gamma-copper monoiodide [F-43m] / revPBE+D3 / compressional wave velocity v_p 3.31 km/s / transverse elastic wave velocity 1.49 km/s / Debye temperature θ_D 166 K; vs measured: longitudinal speed of sound = 2.797 km/s (zincblende, single crystal, 300 K, Hill average of single-crystal constants, ultrasonic pulse), Debye temperature = 181 K (zincblende)
rock-salt europium sulphide / PBE+D3 / compressional wave velocity v_p 4.23 km/s / transverse elastic wave velocity 2.59 km/s / Debye temperature θ_D 288 K; vs measured: Debye temperature = 262 K (cubic)
orthorhombic NiYC2 [Amm2] / GGA-PBE / compressional wave velocity v_p 6.98 km/s / transverse elastic wave velocity 4.06 km/s / Debye temperature θ_D 577 K; vs measured: NiYC2 (Cm): Debye temperature = 582 K (calorimetric, relaxation calorimetry)
alpha-dibismuth triselenide / PBE+D3 / compressional wave velocity v_p 2.99 km/s / transverse elastic wave velocity 1.75 km/s / Debye temperature θ_D 183 K; vs measured: Debye temperature = 180 K
rock-salt rubidium chloride [Fm-3m] / BEEF-vdW / compressional wave velocity v_p 3.06 km/s / transverse elastic wave velocity 1.72 km/s / Debye temperature θ_D 164 K; vs measured: longitudinal speed of sound = 3.08 km/s (at 298 K), transverse speed of sound = 1.66 km/s (at 298 K), Debye temperature = 162 K (298 K, from elastic constants, from room-temperature elastic constants)
AuIn2 [Fm-3m] / r²SCAN / compressional wave velocity v_p 3.11 km/s / transverse elastic wave velocity 1.48 km/s / Debye temperature θ_D 172 K; vs measured: Debye temperature = 187 K (CaF2 type, calorimetric, from 1.4-4.2 K heat capacity, low-temperature calorimetry)
PtAs2 [Pa-3] / AM05 / compressional wave velocity v_p 5.08 km/s / transverse elastic wave velocity 2.93 km/s / Debye temperature θ_D 369 K; vs measured: Debye temperature = 325 K (approximate)
GdRh [Pm-3m] / r²SCAN+D3 / compressional wave velocity v_p 3.84 km/s / transverse elastic wave velocity 1.76 km/s / Debye temperature θ_D 217 K; vs measured: Debye temperature = 198 K (CsCl type, polycrystal, calorimetric, heat pulse calorimetry)
DyCuGe [P63mc] / BEEF-vdW / compressional wave velocity v_p 4.34 km/s / transverse elastic wave velocity 2.55 km/s / Debye temperature θ_D 312 K
La3Te4 [I-43d] / RPBE / compressional wave velocity v_p 3.29 km/s / transverse elastic wave velocity 1.69 km/s / Debye temperature θ_D 175 K; vs measured: Debye temperature = 205 K (calorimetric, low-temperature heat capacity)
chalcopyrite cadmium tin diarsenide [I-42d] / PBE+D3 / compressional wave velocity v_p 3.86 km/s / transverse elastic wave velocity 2.02 km/s / Debye temperature θ_D 219 K; vs measured: transverse speed of sound = 2.06 km/s, Debye temperature = 223 K (from elastic constants)
YAB (yttrium aluminium borate) [R32] / vdW-DF-cx / compressional wave velocity v_p 9.30 km/s / transverse elastic wave velocity 5.05 km/s / Debye temperature θ_D 794 K; vs measured: Debye temperature = 820 K (calorimetric, approximate value, from 1.5-25 K data, specific heat)